Simulation summary

Formula	Space group	System	Method	Remark	Result	experimental value
SrCuF4	I4/mcm	-	HSE06	-	calculated electronic band gap 5.6 eV	-
intermetallic Y$_{2}$Ru(100)	I4/mcm	-	r2SCAN	on (100), C next to Y, H to Ru and Y	ΔE‡_diss from CH$_{4}$(g) (r²SCAN) 0.827 eV; energy barrier for CH$_{4}$ dissociation from the molecularly adsorbed state (r²SCAN) 0.90 eV; DFT-r2SCAN transition-state energy for bond cleavage in CH$_{4}$ 0.83 eV; CH$_{4}$ dissociated-state energy with the fragments next to each other (r2SCAN meta-GGA) -0.44 eV	-
LaBO$_{3}$	Pnma	-	HSE06	-	high-frequency relative permittivity 3.39; min. optical phonon freq. (Γ point) 99 cm^-1; frequency of the highest optical mode at the Γ point (LO–TO splitting included) 1420 cm^-1	-
LiCu$_{3}$Ru$_{2}$O$_{6}$ (lithium copper ruthenium oxide)	C2/m	-	r2SCAN	-	density ρ 6.20 g cm⁻³; formation energy with respect to competing phases 15 meV atom⁻¹; cohesion energy 4.63 eV per atom	-
Ga$_{2}$TeSe$_{2}$(110)	I4$_{1}$md	-	DD-RSH-CAM, as a correction to r2SCAN+rVV10	-	ionisation energy (DD-RSH-CAM) 5.94 eV; electron affinity χ calculated with DD-RSH-CAM 3.15 eV	-
intermetallic Tb$_{2}$Tl	P6$_{3}$/mmc	no spin	r2SCAN	-	mean atomic volume 28 Å³/atom	Tb2Tl (P63/mmc): volume 27.65 Å³/atom (diffraction)
LaZnSbO	P4/nmm	-	r2SCAN+rVV10	-	modulus of rigidity (G) 29 GPa; E 76 GPa	-
Ba$_{6}$Mn$_{5}$O$_{16}$ (barium manganese oxide)	Cmce	-	r2SCAN+U	-	mean atomic volume 14 Å³/atom	volume 13.88 Å³/atom (diffraction)
Hf6AlN	R-3	-	r2SCAN	-	density ρ 12.09 g cm⁻³; formation energy with respect to competing phases 102 meV atom⁻¹; cohesion energy 6.38 eV per atom; Fermi-level density of states 0.76 per eV per atom	-
ZnAl2GeN4	Pmn21	-	HSE06	-	mean atomic volume 11 Å³/atom	-
Pt2Ge5	C2/c	(100) surface	LDA	-	E$_{surf}$ 0.8 J m-2	-
Bi$_{4}$Sb$_{2}$Se$_{9}$	P$\bar{3}$m1	-	r2SCAN+rVV10	-	ΔE$_{f}$ -0.4 eV per atom	-
K$_{4}$Ta$_{3}$O$_{10}$ (potassium tantalum oxide)	I4/mmm	-	r2SCAN	-	bulk modulus B 121 GPa	-
HfTi4N6	Cmcm	-	LDA	-	density ρ 7.13 g cm⁻³; formation energy with respect to competing phases 12 meV atom⁻¹; Fermi-level density of states 0.33 per eV per atom	-
Y15Ag16SbSe32	P1	(11-1) surface	r2SCAN	-	E$_{surf}$ 0.5 J m-2	-
Ba4Pd	P2/m	-	r2SCAN+rVV10	-	modulus of rigidity (G) 6 GPa; E 14 GPa	-